DFT results

## RaPbCl2F2 in P4mm
HSE06 hybrid DFT results
volume: 23 Å³/atom

## Er₂Te₄O₁₁ in C2/c, No. 15
r2SCAN meta-GGA results
E_f: -2.0 eV atom⁻¹

## YZnAsO(100) surface in P4/nmm, No. 129, against: water
HSE06, as a correction to r2SCAN+rVV10 results
ionisation energy calculated with HSE06: 4.22 eV
HSE06 electron affinity: 2.37 eV

## Mg₂CdTe₃ in Cc, No. 9
r2SCAN+rVV10 results
energy cost of the most favourable interchange of two atoms of different species: 0.00 eV

## CdGeO3 ilmenite in R-3, (0001) surface
r2SCAN+rVV10 results
electron affinity χ from a semilocal functional: 3.49 eV
semilocal IP: 5.84 eV

## Y₈Sc₂₃TcO₄₈ in P2, No. 3
r2SCAN meta-GGA results
modulus of rigidity (G): 77 GPa
Young's modulus E: 202 GPa

## Tb₆AuSb₅ in C2/m, No. 12
r2SCAN meta-GGA results
modulus of rigidity (G): 31 GPa
Young's modulus E: 80 GPa

## fcc Rh(100) surface
r2SCAN meta-GGA results
surface energy per unit area: 2.7 J/m^2

## Nd₃CuSnS₇ in P6₃, No. 173
HSE06 hybrid DFT results
remark: 4f moments left out
magnetic moment: 0.0 μ_B/atom

## NdCrO4 in I41/amd
r2SCAN+U results
remark: without LO-TO splitting
maximum zone-center phonon frequency (no LO-TO splitting): 884 1/cm

## Co₄Ni₁₅Ge in P4/mmm, No. 123, N interstitial defect (Nᵢ)
r2SCAN meta-GGA results
binding energy Eb of one inserted N atom: -0.91 eV
V(host + one N atom) − V(host): 6.9 Å3
change in total magnetic moment of the cell on adding one N atom: -2.06 μ_B

## La₂O₂Se in P3̄m1, No. 164
r2SCAN+rVV10 results
volume: 21 Å³/atom
measured: volume = 20.44 Å³/atom (diffraction)

## Tl₂ZrTe₃(102̄) surface in P2₁/m, No. 11
r2SCAN meta-GGA results
surface energy per unit area: 0.1 J/m^2

## LiNb₃O₈ in P2₁/c, No. 14
HSE06 hybrid DFT results
volume: 11 Å³/atom
measured: volume = 11.39 Å³/atom (diffraction)

## MgCd₂Te₂S(100) surface in Cmc2₁, No. 36
r2SCAN+rVV10 results
ionization energy: 6.1 eV

## Ba2YMoO6 in Fm-3m, (311) surface
r2SCAN meta-GGA results
surface energy per unit area: 1.2 J/m^2